barium titanium oxide (Ba₄Ti₃O₁₀) (Cmce), uniaxial [010] strain of -2.25%; rigid-ion Morse (force field); V/N: 13.7 A^3/atom
IrAl₃ intermetallic (Pmm2); r2SCAN+rVV10; transverse wave speed c_T in a polycrystalline solid: 2.782 km s⁻¹; θ_D from elastic constants: 383.4 K
hafnium zirconium niobium nitride (HfZrNbN₃) (Imm2), (100)-plane biaxial strain: +0.75%; revPBE; V/N: 11.9 A^3/atom
InBP₂ (P3m1), uniaxial [0001] strain of +3%; MACE-MPA-0 (machine-learned potential); elastic strain energy: 4.236 meV/atom; σ (uniaxial, tension positive): 2.137 GPa
ordered Si₀.₅Ge₀.₅ (Cm); PET-OMat-S (machine-learned potential); V/N: 22.0 A^3/atom
hafnium titanium nitride (HfTiN) (Cmmm), uniaxial [010] strain of +2.4%; GGA-PBEsol; distance from Ti to its farthest first-shell neighbor: 2.087 Å; average transverse strain: -0.524 %
ordered PbSnS₁.₅Se₀.₅ (R3m), +1.8% [0001]/[11̄00] shear strain; PET-MAD-S 1.6 (machine-learned potential); elastic strain energy: 0.719 meV/atom; τ_shear: 0.651 GPa
tungsten sulfide (WS₂) (P6₃/mmc), uniaxial [112̄0] strain of -1%; PET-OMAD-S+D3(BJ) (machine-learned potential); lowest q = 0 optical phonon frequency ν_opt (minus sign if imaginary): 33.63 1/cm
ordered In₀.₅Ga₀.₅Se (I4/mcm), uniaxial [100] strain of +1.6%; GGA-PBE; V/N: 27.7 A^3/atom
cobalt platinum silicide (CoPtSi₂) (P2₁), cell parameters taken from CoNiSi₂; GGA-PBEsol; mean nearest-neighbor separation: 2.267 Å; average Pt-site bond length (13 nearest neighbors): 2.552 Å
MoTe2, sheet, +0.5% biaxial strain in its plane; r²SCAN; lowest q = 0 optical phonon frequency ν_opt (minus sign if imaginary): 117.0 1/cm
TaNbCSi (P4/mmm); PW91 (remark: doubtful: it includes the strain energy of another functional's geometry); enthalpy of formation: 0.03 eV/atom
ordered Sc₀.₅Al₀.₅N (R3m); PET-OMAD-S (machine-learned potential); V/N: 12.3 A^3/atom
6H-ZnS; HSE06@PBE; theoretical energy band gap: 3.45 eV [lab value: band gap 3.84 eV (6H)]
Pt₆Si₂Ge (P6̄); MS2 (remark: doubtful: it includes the strain energy of another functional's geometry); enthalpy of formation: -0.51 eV/atom
titanium palladium silicide (TiPdSi₂) (P2₁/m); TPSS; density of states within about 0.2 eV of the Fermi energy: 0.327 states/eV per atom
ordered AlP₀.₃₇₅As₀.₆₂₅ (P2), cell parameters taken from Ga₈P₃As₅; HSE06; theoretical energy band gap: 2.07 eV
CoFe (R-3m), +1.5% uniaxial strain along [0001]; MEAM (force field); V/N: 11.6 A^3/atom [lab value: unstrained CoFe (Pm-3m): volume 11.66 Å³/atom (diffraction)]
Na6CSe (P-6m2); GGA-PBEsol; mass density: 2.117 g/cm^3; mean nearest-neighbor separation: 2.661 Å; a: 4.868 Å; lattice parameter c: 8.749 Å; average Se-site bond length (11 nearest neighbors): 3.161 Å
ordered CsGeCl₁.₅Br₁.₅ (Cm), +1.5% [001]/[010] shear strain; PET-OMAD-S (machine-learned potential); elastic strain energy: 0.111 meV/atom; τ_shear: 0.086 GPa
Cd2YNbO6 (Fm-3m); SevenNet-l3i5 (machine-learned potential); V/N: 14.7 A^3/atom
Zn3GeO4 (R3m); MACE-MPA-0 (machine-learned potential) (remark: doubtful: it includes the strain energy of another functional's geometry); enthalpy of formation: -1.38 eV/atom
indium aluminum nitride (InAl₂N₃) (P3m1); GGA-PBEsol; a: 3.229 Å; lattice parameter c: 8.018 Å; mass density: 4.835 g/cm^3; mean nearest-neighbor separation: 1.922 Å; min. In–1NN distance: 2.080 Å; distance from In to its farthest first-shell neighbor: 2.171 Å
rutile MgF₂ (P4₂/mnm); GGA-PBEsol; lowest q = 0 optical phonon frequency ν_opt (minus sign if imaginary): 83.40 1/cm; mean high-frequency relative permittivity: 1.999; n_avg (long-wavelength limit, mean over directions): 1.414; n_e − n_o: 0.011 [lab value: electronic permittivity 1.9 (rutile), refractive index 1.38 (at 500 nm), size of the birefringence 0.012 (single crystal, green light, optically positive)]